Simulation summary

- SmAuSn (#186): hybrid DFT (HSE06) number density of carriers of each sign without doping at 300 K 1.9e+20 cm⁻³, number density of carriers of each sign without doping at 600 K 2.1e+20 cm⁻³, number density of carriers of each sign without doping at 900 K 2.6e+20 cm⁻³
- Ca2ThSi8O20 (I422): hybrid DFT (HSE06) high-frequency dielectric constant ε∞ 2.56, index of refraction 1.60, refractive index anisotropy (Δn) 0.012, normal-incidence reflectivity from ε∞ 0.053, electronic polarisability 34.3 Å³ per formula unit; vs observed: refractive index 1.58 (ekanite, single crystal, at 589 nm, in the basal plane, natural crystalline, non-metamict)
- Ag2GeS3 (Cmc21): r2SCAN + SOC (remark: The undoped crystal's own electrons and holes change the coefficient by 10 μV/K or more up to 10¹⁸ per cm³ at 900 K, and the second set's often at heavier doping and lower temperature too. Those values hang on the gap, and on giving electrons and holes the same relaxation time. r2SCAN usually makes a gap too narrow. HSE06 gives these bands a gap of 1.62 eV) intrinsic Saa(600 K) -378 uV/K, intrinsic Saa(900 K) -290 uV/K, Seebeck coefficient Sb of the undoped material at 600 K -642 uV/K, Seebeck coefficient Sb of the undoped material at 900 K -422 uV/K, thermopower S (undoped, c direction, 600 K) -648 uV/K, thermopower S (undoped, c direction, 900 K) -437 uV/K
- LaRh (#63): DFT (r2SCAN) resistivity temperature coefficient α at 300 K 0.34 % per K, ρ(77 K) 6.3 uOhm cm, 300 K resistivity of a 8 nm line along the most conductive of the three axes 38 uOhm cm, electronic mean free path λ at T = 300 K weighted by contribution to the current 11 nm, transport relaxation time τtr (Drude model, 300 K) 18 fs, κe (Wiedemann–Franz, 300 K) 25 W m⁻¹ K⁻¹
- HoMoB4 (Pbam), at 600 K: DFT (r2SCAN) lattice contribution to the thermal conductivity parallel to a 12 W m⁻¹ K⁻¹, phonon thermal conductivity along b 11 W m⁻¹ K⁻¹, lattice thermal conductivity κl in the c direction 15 W m⁻¹ K⁻¹
- 1T-PdTe2: PBEsol + SOC resistivity ρ at 300 K 21.0 uOhm cm; vs observed: resistivity 23 μΩ cm (single crystal, 295 K, electrical transport)
- In3GaO6 (#36): DFT (r2SCAN) (remark: signs depend on the cell's orientation) electronic term of the EO tensor element r13 -0.28 pm/V, electronic term of the EO tensor element r23 -0.24 pm/V, electronic term of the EO tensor element r33 0.41 pm/V, electronic term of the EO tensor element r42 -0.23 pm/V, electronic term of the EO tensor element r51 -0.28 pm/V
- Ca2P2O7·2H2O (P-1), electrons: HSE06 + SOC thermoelectric power at 600 K and a carrier density of 1e+18 cm⁻³ -503 uV/K, thermoelectric power at 600 K and a carrier density of 1e+19 cm⁻³ -307 uV/K, thermoelectric power at 600 K and a carrier density of 1e+20 cm⁻³ -131 uV/K